DFT results

Task: estimate the r2SCAN result for tetragonal O$_6$RuSr$_2$Zr (I4/m) (+3.6% equibiaxial strain in (001)).
Answer: volume 13.7 Å³ per atom

Q: What does HSE06@PBE give for beta-Ge3N4 (P63/m) (-1.2% biaxial strain in the (0001) plane)?
A: The calculated smallest direct gap is 3.671 eV.

Experiment gives Fe (Im-3m) an ordered moment of 2.2 μB (for Fe, neutron scattering).
Task: estimate the WC result for bcc iron.
Answer: density of states within about 0.2 eV of the Fermi level 0.935 states/eV per atom, mean Fermi velocity 4.269 10⁵ m/s, spin polarisation near the Fermi level 43.16 % and largest spin moment on one atom 2.081 μB

Q: What does LDA give for trigonal C$_2$Cs$_2$Pt (P$\bar{3}$m1)?
A: The electron effective mass is 0.30 electron masses.

Q: What does WC give for orthorhombic ordered YRe$_2$Sn$_{0.5}$Ge$_{0.5}$C (Amm2)?
A: The density of states within about 0.2 eV of the Fermi level is 0.642 states/eV per atom.

Task: estimate the PBE+D3(BJ) result for trigonal ClPZr (P3m1) (-1.6% equibiaxial strain in (0001)).
Answer: static dielectric constant 21.8

Q: What does WC give for Nb (Fm-3m) (remark: doubtful)?
A: The density of states within about 0.2 eV of the Fermi level is 1.538 states/eV per atom.

Q: What does r2SCAN give for tetragonal Ca$_2$CuGaSe$_4$ (I$\bar{4}$2m)?
A: The volume is 28.1 Å³ per atom.

Task: estimate the PBE result for orthorhombic GaNd (Cmcm) (+2% biaxial strain parallel to (010), zero out-of-plane strain).
Answer: mean distance to the nearest neighbour 2.955 Å, shortest distance from Ga to its first shell of neighbours 2.666 Å and longest distance from Ga to its first shell of neighbours 2.666 Å

Experiment gives MnNiSb (F-43m) at ambient pressure an ordered moment of 3.79 μB (for Mn, 15 K, polarized neutron scattering).
Q: What does r2SCAN give for C1b MnNiSb (at 15 GPa)?
A: The density of states within about 0.2 eV of the Fermi level is 0.195 states/eV per atom, the mean Fermi velocity is 9.896 10⁵ m/s, the spin polarisation near the Fermi level is 98.71 % and the largest spin moment on one atom is 3.750 μB.

Q: What does revPBE give for hexagonal Bi$_2$Tl (P6/mmm)?
A: The volume is 33.4 Å³ per atom.

Q: What does MACE-MPA-0 (machine-learned potential) give for tetragonal ordered Ta$_{0.5}$Nb$_{0.5}$ZrO$_4$ (P$\bar{4}$m2)?
A: The lowest optical phonon at the zone centre (negative if imaginary) is -101.1 cm⁻¹.